Simulation summary

DFT-LDA gives Be2CaAs2 in P-3m1, trigonal a computed bandgap energy of 0.55 eV.

PBE+D3(BJ) gives Sn2S3Se in Pmc21, orthorhombic a computed bandgap energy of 0.72 eV.

WC predicts that SiGe2N4 in Imma has a computed bandgap energy of 2.33 eV.

DFT-LDA gives a sheet of SbBr3 in R-3 (1 layer) a computed bandgap energy of 2.98 eV.

HSE06@PBE predicts that a freestanding sheet of rhombohedral GeSe (2 layers thick) has a computed bandgap energy of 1.50 eV. As measured, GeSe (Pnma) has a band gap of 1.26 eV (nanostructure, 4 layers, diffuse reflectance).

PBE+D4 predicts that CdZnO2 in P3m1 (remark: doubtful: the gap is so narrow that the bands may be crossed or inverted) has a computed bandgap energy of 0.03 eV.

DFT (PBE) predicts that a (100)-oriented surface of NbVO4 in P-421m, tetragonal (4.7 Å thick film) has a computed bandgap energy of 0.00 eV.

HSE06@PBE predicts that Na5Cl3Br2 in C2/m, monoclinic has a computed bandgap energy of 5.80 eV.